When KSrRhH6 [F-43m, no. 216] (biaxially strained by +2% in the (110) plane) is calculated with HSE06 hybrid DFT, the computed E_gap is 4.30 eV.
When Ba2LaRuO6 [P-1, no. 2] (biaxially strained by +1% in the (100) plane) is calculated with MACE-MPA-0+D3(BJ) (machine-learned potential) (remark: not the ground state), the volume is 16.0 A^3/atom. Measurements on unstrained Ba2LaRuO6 (P-1) find a volume of 15.59 Å³/atom (diffraction).
When KTlO2 [P-3m1, no. 164] is calculated with SevenNet-0 (machine-learned potential), the polycrystalline shear modulus in the Voigt-Reuss-Hill approximation is 17.59 GPa, the VRH-averaged elastic modulus E is 48.56 GPa, the C11 is 117.9 GPa, the C12 is 60.84 GPa, the C13 is 25.52 GPa and the C33 is 149.7 GPa.
We ran r²SCAN+SOC on Pt5Au [P4/mmm, no. 123] (biaxially strained by -1.2% in the (001) plane) and found that its near-Fermi-level density of states (DOS, window half-width ≈ 0.2 eV) is 1.219 states/eV per atom and its average in-plane stress (σxx + σyy)/2 (tensile > 0) is -2.799 GPa.
When PdAu4Sn [C2/m, no. 12] (+2.25% biaxial (010) strain at constant perpendicular cell length) is calculated with r2SCAN meta-GGA (remark: without LO-TO splitting), the highest phonon wavenumber at q = 0 (without LO–TO splitting) is 123 1/cm.
We ran PET-OMAD-S (machine-learned potential) on TaAu2 [P6/mmm] and found that its volume is 16.7 A^3/atom.
When Pt3SiGe [Cmcm, no. 63] is calculated with r2SCAN meta-GGA, the near-Fermi-level density of states (DOS, window half-width ≈ 0.4 eV) is 0.351 states/eV per atom, the largest normal-mode wavenumber at the simulation cell's Brillouin-zone center is 359.0 1/cm and the ΔE_mix vs. Cmcm Pt3Ge2 and Cmcm Pt3Si2 is -15.18 meV atom⁻¹.
When ScZrRh2 [Fm-3m, no. 225] is calculated with DFT (PBEsol), the bulk elastic modulus is 167 GPa.